Calculated properties

| formula | symmetry | system | functional | remark | result | experimental value |
|---|---|---|---|---|---|---|
| H3CO–Si(CH2)–O–Si(O)(O)–F dimers at +2% strain | - | - | r2SCAN ΔSCF with a full core hole | - | O 1s binding energy shift 0.02 eV; ΔBE(Si 2p, right atom) 3.86 eV | - |
| bismuth copper tungsten oxide (BiCuW2O8) | #15 | - | r2SCAN meta-GGA | - | volume per atom 13.8 Å³/atom | BiCuW2O8 (P1): volume = 13.12 Å³/atom (diffraction) |
| AcAl2 | P6/mmm | - | r2SCAN meta-GGA | - | mass density 5.54 g cm⁻³; cohesive energy 4.04 eV atom⁻¹; D(E_F) 0.532 per eV per atom | - |
| Si, doped with 10^19.2 cm⁻³ B, grown at 1100 °C | - | - | HSE with exchange set by host (25% Si, 33% Ge) | an upper limit | log₁₀ of the concentration of compensating charges in cm⁻³ 12 | - |
| ordered Ga0.75Al0.25Sb | #215 | - | r2SCAN+rVV10 | - | mass density 5.24 g cm⁻³; energy above the convex hull of competing phases 3 meV atom⁻¹; cohesive energy 3.21 eV atom⁻¹ | - |
| Sc8LiK7Cl16F16 | #42 | - | r2SCAN meta-GGA | - | mass density 2.38 g cm⁻³; energy above the convex hull of competing phases 13 meV atom⁻¹; cohesive energy 4.74 eV atom⁻¹ | - |
| palladium bismuth sulfide (Pd3Bi2S2) | #199 | (2 1 1) surface plane | r2SCAN meta-GGA | - | specific surface energy 0.66 J/m2 | - |
| barium nickel silicide (Ba2NiSi3) | #189 | (21-31) surface plane, no spin | r2SCAN meta-GGA | - | specific surface energy 0.75 J/m2 | - |
| 10 µm of 2H-BP, doped to 2e15 cm⁻³ | - | - | PBE bands corrected to HSE06 with PBE electron-phonon scattering, in energy-diffusion and device equations | - | V_(BR) 666 V; critical breakdown field 0.867 MV/cm | - |
| magnesium rhodium fluoride (MgRhF5) | #15 | - | r2SCAN meta-GGA | - | E_form -2.58 eV atom⁻¹ | - |
| barium zinc oxide (BaZnO2) | #152 | neutral point defect V_Zn, Zn-rich | r2SCAN meta-GGA | - | E_form 5.25 eV | - |
| Cl/Br-terminated Si surface made up of Cl-Si-Si-Br dimers | - | - | DFT (PBE) | - | strain and steric energy 0.10 eV per dimer; ionisation energy 5.55 eV | - |
| B19 IrW(0 1 1) surface | #51 | - | r2SCAN meta-GGA | - | work function 4.74 eV | - |
| Cu8V2Sb2H | #123 | - | r2SCAN meta-GGA | - | mass density 8.65 g cm⁻³; cohesive energy 3.67 eV atom⁻¹; D(E_F) 0.257 per eV per atom | - |
| TlLuO2Cl2 | P21/m | - | r2SCAN+rVV10 | - | E_form -2.12 eV atom⁻¹ | - |
| rubidium gold fluoride (RbAuF6) | #205 | no spin | r2SCAN meta-GGA | - | volume per atom 16.7 Å³/atom | - |
| zinkosite (ZnSO4) | - | - | r2SCAN meta-GGA | - | volume per atom 11.4 Å³/atom | volume = 11.55 Å³/atom (diffraction) |
| HfO2: monoclinic HfO2 with 1 C and 1 F added, and 3 O removed, in charge state −1, structure a686dc | - | - | PBEsol | - | net change in energy since the start -0.81 eV | - |
| sodium lutetium carbide (NaLu3C) | #164 | - | r2SCAN+rVV10 | - | mass density 7.50 g cm⁻³; energy above the convex hull of competing phases 54 meV atom⁻¹; cohesive energy 4.76 eV atom⁻¹; D(E_F) 0.61 per eV per atom | - |
| beryllium molybdenum oxide (BeMoO4) | #82 | - | r2SCAN meta-GGA | - | magnetic moment per atom 0.00 μB/atom | - |
| calcium lead fluoride (Ca2PbF8) | #12 | (0 0 1) surface plane | r2SCAN meta-GGA | - | CO adsorption energy with the functional used in this calculation -0.28 eV | - |
| PbTiGeO6 | P312 | - | r2SCAN+rVV10 | - | mass density 7.07 g cm⁻³; energy above the convex hull of competing phases 45 meV atom⁻¹; cohesive energy 5.31 eV atom⁻¹ | - |
| In(OH)2F | Cc | - | HSE06 hybrid DFT | - | theoretical E_g 4.69 eV | - |
| Cu-Cd compound CuCd3 | #194 | face: (0 0 1) | a learned potential, on slabs that it relaxed and DFT didn't | - | average surface energy of the equilibrium crystal shape from slabs relaxed with a machine-learned potential rather than DFT 0.96 J/m2; percentage area of the dominant form in the equilibrium habit, from slabs optimised with a machine-learned interatomic potential and not DFT 30 %; equilibrium crystal shape (ECS) flatness (slabs relaxed by ML potential, not DFT) 1; equilibrium morphology elongation (slabs optimised with an ML potential, not with DFT) 1.12; Wulff particle sphericity Ψ (surface slabs relaxed by a machine-learning force field, not DFT) 0.96; {001} contribution to the surface area of the equilibrium crystal shape (ECS), from slabs optimized with an ML potential rather than DFT 7 % | - |
| lanthanum iridium boride (LaIr3B2) | #191 | - | r2SCAN meta-GGA | - | mass density 14.70 g cm⁻³; energy above the convex hull of competing phases 41 meV atom⁻¹; cohesive energy 6.97 eV atom⁻¹; D(E_F) 0.33 per eV per atom | - |
| copper mercury telluride (CuHg3Te4) | #215 | - | DFT (PBE) | - | theoretical E_g 0.00 eV | - |
| rutile SnO2 | #136 | - | r2SCAN+rVV10 | - | theoretical E_g 1.81 eV | band gap = 3.6 eV (300 K, optical) |
| sodium erbium magnesium chloride (NaErMgCl6) | #43 | - | r2SCAN+rVV10 | 4f levels left out | theoretical E_g 5.86 eV | - |
| platinum lead boride (Pt6Pb4B) | #166 | - | DFT (PBE) | - | mass density 14.89 g cm⁻³; energy above the convex hull of competing phases 110 meV atom⁻¹; cohesive energy 4.78 eV atom⁻¹; D(E_F) 0.82 per eV per atom | - |
| WYO4Cl | #12 | - | r2SCAN meta-GGA | - | mass density 5.06 g cm⁻³; energy above the convex hull of competing phases -31 meV atom⁻¹; cohesive energy 6.35 eV atom⁻¹ | - |
| Tm-Ni-In-Ga compound Tm2Ni4InGa | #25 | - | r2SCAN meta-GGA | - | volume per atom 16.3 Å³/atom | - |
| lead cadmium fluoride (PbCdF4) | #123 | element: F, temperature: 800, vacancies: 0 | PET-MAD, by classical dynamics | - | log₁₀ D_tr of F in the defect-free crystal at 800 K (uMLIP-MD, value or upper bound) -4.99 cm²/s; decimal logarithm of the perfect-crystal fluorine-ion conductivity at 800 K (universal-potential molecular dynamics, estimate or upper limit) 0.32 S/cm; F diffusion activation energy E_a (defect-free crystal, universal MLIP MD) 0.27 eV | - |